Computed values

formula  symmetry  system  method  result  expt.
Y$_2$Cl$_3$  C2/m  -  r2SCAN+rVV10  average volume per atom 25.6 Å³ per atom  -
BiO$_2$  C2/c  -  PBE  magnetic moment 0.00 μB per atom  -
ScIrF6  R-3  -  r²SCAN  average volume per atom 13.5 Å³ per atom  -
CsRbO  P2/m  -  AFQMC on cohesion (with the RPA's size correction)  AFQMC cohesive energy 2.50 eV atom⁻¹; fraction of the cohesive energy due to electron correlation 65 %  -
EuAu$_6$Si$_3$  C2/m  -  r²SCAN  average volume per atom 19.8 Å³ per atom  -
Rb$_2$Eu$_2$Te$_2$S  I4/mmm  -  the learned potential PET-OMATPES, at its own relaxed structure and not DFT's  equilibrium volume predicted by a machine-learned interatomic potential 40.08 Å³ per atom; formation energy from a machine learning potential at its own optimized geometries -1.746 eV atom⁻¹; MLIP energy above competing phases (MLIP-relaxed structures) 82 meV per atom  -
CsTl$_2$I$_4$  I4/mmm  -  r2SCAN+rVV10  enthalpy of formation -0.91 eV atom⁻¹  -
Mn$_3$O$_5$  P-1  -  r2SCAN+U  ρ$_{calc}$ 4.73 g/cm3; energy above the lowest-energy combination of other phases 17 meV per atom  -
LiVO$_2$  Cmcm  -  r2SCAN+U  largest atomic magnetic moment 1.47 μB; saturation magnetization 0.00 T  -
Cs$_2$CuHgF$_6$  I4/mmm  bands: r2scan  constrained RPA (on r2SCAN's bands without spin)  partially screened Coulomb interaction U of the frontier d bands (cRPA) 4.1 eV; correlation strength U/W of the frontier d bands from constrained RPA 12.30; ion-to-ion electron-transfer cost over the orbitals' spread due to hopping 11.95  -
spinel CdIn$_2$O$_4$  -  -  r2SCAN+rVV10  average volume per atom 13.8 Å³ per atom  volume = 13.75 Å³/atom (diffraction)
Mg2SiO4  Pmma  -  r²SCAN  magnetic moment 0.00 μB per atom  -
U$_3$Ir$_3$Sb$_4$  I-43d  -  PBE  computed band gap 0.00 eV  -
CeOs$_4$B$_4$  P4$_2$/nmc  -  PBE  enthalpy of formation -0.32 eV atom⁻¹  -
Cs$_3$V$_2$O$_5$F$_4$  P1  start: HSE06  GW (G₀W₀@HSE06)  computed band gap 6.02 eV  -
GeAs$_2$Te$_4$  R-3m  -  vdW-DF3-opt2  enthalpy of formation -0.03 eV atom⁻¹  -